DFT (PBEsol) run on MnFePtNi9 (Amm2), +3% uniaxial strain along [100] finished: density of states within about 0.4 eV of the Fermi level = 1.137 states/eV per atom, spin polarisation near the Fermi level = -40.61 %, largest spin moment on one atom = 3.152 μB, energy relative to the unstrained cell = 4.908 meV/atom
DFT (PBEsol) run on Ge₄WPbO₈ (P2/m, No. 10) finished: density of states within about 0.4 eV of the Fermi level = 0.169 states/eV per atom
r²SCAN+D3(BJ) run on CdSnCu2S4 (C2) finished: density of states within about 0.4 eV of the Fermi level = 0.395 states/eV per atom
revTPSS run on W₂SO₉ (Cmmm, No. 65) finished: density of states within about 0.4 eV of the Fermi level = 0.138 states/eV per atom
DFT (PBEsol) run on Cu₃Sr₂O₄Cl₂ (I4/mmm, No. 139) finished: density of states within about 0.4 eV of the Fermi level = 0.241 states/eV per atom, spin polarisation near the Fermi level = 8.15 %, largest spin moment on one atom = 0.461 μB [expt.: ordered moment 0.8 μB (single crystal, for Cu, 10 K, neutron diffraction)]
rSCAN run on Pt₈Ge₃Si₅ (Pm, No. 6), -0.5% (001) biaxial strain finished: density of states within about 0.4 eV of the Fermi level = 0.254 states/eV per atom
DFT (PBE) run on B₇N₄P₃ (R3m, No. 160), ε_biax = +1.5% in the (0001) plane, all other strains zero finished: density of states within about 0.4 eV of the Fermi level = 0.029 states/eV per atom
r2SCAN meta-GGA run on Ge₅S₄Se₆ (P-3m1, No. 164) finished: density of states within about 0.4 eV of the Fermi level = 0.169 states/eV per atom
DFT (PBEsol) run on GaB₆As₅Sb₂ (R3m, No. 160) finished: density of states within about 0.4 eV of the Fermi level = 0.047 states/eV per atom
BLYP run on CoNi2B3 (C2/m) finished: density of states within about 0.4 eV of the Fermi level = 0.410 states/eV per atom, energy relative to the Amm2 order = -1.909 meV/atom
r2SCAN meta-GGA run on TeSeO₆ (Pmma, No. 51) (remark: doubtful) finished: density of states within about 0.4 eV of the Fermi level = 0.440 states/eV per atom
DFT (PBEsol) run on NiPd₅Te₆ (P-3m1, No. 164), uniaxially strained by -2.25% along [0001] finished: density of states within about 0.4 eV of the Fermi level = 0.588 states/eV per atom
rev-vdW-DF2 run on NbW₃S₄Te₄ (Pm, No. 6), ε_biax = +2.4% in the (010) plane, all other strains zero finished: density of states within about 0.4 eV of the Fermi level = 0.373 states/eV per atom
DFT (PBEsol) run on Co₆YCeB₄ (P6/mmm, No. 191) finished: density of states within about 0.4 eV of the Fermi level = 0.584 states/eV per atom
r2SCAN meta-GGA run on In₃NAsSb (P3m1, No. 156) finished: density of states within about 0.4 eV of the Fermi level = 0.124 states/eV per atom
r²SCAN+D3(BJ)-ATM run on δ3-molybdenum mononitride, uniaxially strained by -1% along [0001] (remark: doubtful: the average over energy may be far from the value at the Fermi level itself, and can even change the other way) finished: density of states within about 0.4 eV of the Fermi level = 0.356 states/eV per atom
MS2 run on NbZrO₄ (P2₁/m, No. 11), under an applied pressure of 6 GPa (remark: doubtful) finished: density of states within about 0.4 eV of the Fermi level = 0.555 states/eV per atom
DFT (PBEsol) run on TaNb₂TiO₈ (Pm, No. 6), +1.6% (010) biaxial strain finished: density of states within about 0.4 eV of the Fermi level = 0.468 states/eV per atom, energy relative to the unstrained cell = 6.180 meV/atom, mean in-plane stress, positive in tension = 5.733 GPa
DFT (PBEsol) run on WNb₃O₈ (Cmmm, No. 65), +0.75% (100) biaxial strain finished: density of states within about 0.4 eV of the Fermi level = 0.471 states/eV per atom, energy relative to the unstrained cell = 2.173 meV/atom, mean in-plane stress, positive in tension = 4.459 GPa
DFT (PBE) run on HfMo2N3 (C2/m), +2.4% biaxial strain in the (010) plane finished: density of states within about 0.4 eV of the Fermi level = 0.374 states/eV per atom
DFT (PBEsol) run on InAu3O2 (Pmma) finished: density of states within about 0.4 eV of the Fermi level = 0.207 states/eV per atom
DFT (PBEsol) run on Ni₆Pt₅Mn (P4/mmm, No. 123) finished: density of states within about 0.4 eV of the Fermi level = 1.457 states/eV per atom, spin polarisation near the Fermi level = -21.47 %, largest spin moment on one atom = 3.319 μB
r2SCAN meta-GGA run on Tl2Cd2CuO6 (I4/mmm) finished: density of states within about 0.4 eV of the Fermi level = 0.113 states/eV per atom
rVV10 run on SnTiSe₄ (Pmc2₁, No. 26) finished: density of states within about 0.4 eV of the Fermi level = 0.395 states/eV per atom, energy relative to the P3m1 order with 0% unlike pairs = 12.64 meV/atom